Q: What does r2SCAN give for RhCu2In (I-4m2)?
A: The volume is 14.2 Å³ per atom.

Q: What does HSE06 give for orthorhombic La2PtNiZn4 (Amm2)?
A: The volume is 19.7 Å³ per atom.

Q: What does PBEsol give for monoclinic NbVB8 (C2/m) (at 3 GPa)?
A: The volume is 8.3 Å³ per atom.

Q: What does LDA give for Y2ZrIr3 (P-3m1)?
A: The volume is 18.4 Å³ per atom.

Q: What does r2SCAN+SOC give for orthorhombic MgRuIrSn (Imm2)?
A: The volume is 15.5 Å³ per atom.

Task: estimate the r2SCAN result for rhombohedral Ba2SrIn4O9 (R32).
Answer: volume 15.2 Å³ per atom

Q: What does OFR2 give for orthorhombic Sc2O2S (scandium oxysulphide) (Immm)?
A: The volume is 15.5 Å³ per atom.
Experimentally, Sc2O2S (P63/mmc) has a volume of 13.43 Å³/atom (diffraction).

Task: estimate the HSE06 result for rhombohedral Mg2Cd3Te5 (R-3m).
Answer: volume 27.3 Å³ per atom

Q: What does PBEsol give for orthorhombic AgIn (Pmma)?
A: The volume is 19.7 Å³ per atom.

Task: estimate the rSCAN result for ZrSi2 (P6422).
Answer: volume 16.6 Å³ per atom
Experimentally, ZrSi2 (Cmcm) has a volume of 16.79 Å³/atom (diffraction).

Task: estimate the rev-vdW-DF2 result for L12 FePd3 (at 10 GPa).
Answer: volume 13.7 Å³ per atom

Q: What does rev-vdW-DF2 give for tetragonal Ag2CuAuGa8 (I4/mmm)?
A: The volume is 19.2 Å³ per atom.

Task: estimate the PET-OMat-S (machine-learned potential) result for TaTiNi2Ge4 (P4mm) (at 10 GPa).
Answer: volume 13.9 Å³ per atom

Task: estimate the PBEsol result for tetragonal Pt3ZnGa2 (P4/mmm).
Answer: volume 14.5 Å³ per atom

Task: estimate the vdW-DF-cx result for tetragonal Ta2Ti2GeSi (P4mm).
Answer: volume 15.7 Å³ per atom

Q: What does LDA give for trigonal Ti3S2Se3Te (P3m1)?
A: The volume is 20.3 Å³ per atom.

Q: What does PET-OMAD-S (machine-learned potential) give for rhombohedral ScInAl2N4 (R-3m) (-2.4% biaxial strain in the (0001) plane)?
A: The volume is 9.7 Å³ per atom.

Q: What does HSE06 give for tetragonal Ba2Sr2InGa3Al4 (I4mm)?
A: The volume is 27.6 Å³ per atom.

Q: What does PBEsol give for BaSi2 (P6/mmm) (+1% uniaxial strain along [11-20])?
A: The volume is 24.2 Å³ per atom.
When unstrained BaSi2 (P6/mmm) is measured, the volume is 26.87 Å³/atom (diffraction).

Task: estimate the LDA result for BAl2As3 (P3m1).
Answer: volume 19.3 Å³ per atom

Task: estimate the r2SCAN+rVV10 result for tetragonal InGa2AlSb4 (P-42m).
Answer: volume 30.2 Å³ per atom

Task: estimate the SevenNet-l3i5 (machine-learned potential) result for hexagonal NaH (sodium hydride) (P6_3/mmc).
Answer: volume 14.1 Å³ per atom
Experiment gives NaH (Fm-3m) a volume of 14.53 Å³/atom (diffraction).

Q: What does SCAN give for tetragonal RaAuSF (P4/nmm)?
A: The volume is 21.8 Å³ per atom.

Task: estimate the r2SCAN result for AuScTe2 (I-42d).
Answer: volume 33.1 Å³ per atom

Task: estimate the PBEsol result for orthorhombic SnSi5C2 (Amm2).
Answer: volume 15.7 Å³ per atom

Task: estimate the r2SCAN+D4 result for triclinic AgCuZnSiTeSe3 (P1).
Answer: volume 23.6 Å³ per atom

Task: estimate the LAK result for orthorhombic CsAuSe (Cmcm).
Answer: volume 38.2 Å³ per atom
Experiment gives it a volume of 35.34 Å³/atom (diffraction).

Task: estimate the OFR2 result for L10 NiPd (P4/mmm).
Answer: volume 12.7 Å³ per atom

Q: What does PBEsol give for zinc-blende BeSe (F-43m)?
A: The volume is 16.9 Å³ per atom.

Task: estimate the r2SCAN-L result for hexagonal Mg3HgO4 (P-6m2).
Answer: volume 13.0 Å³ per atom

Q: What does MEAM (force field) give for hexagonal Ti (titanium) (P6/mmm) (-1.5% uniaxial strain along [0001])?
A: The volume is 17.6 Å³ per atom.
When unstrained Ti (P63/mmc) is measured, the volume is 17.66 Å³/atom (diffraction).

Q: What does MACE-MPA-0 (machine-learned potential) give for MgHgS2 (R-3m)?
A: The volume is 25.0 Å³ per atom.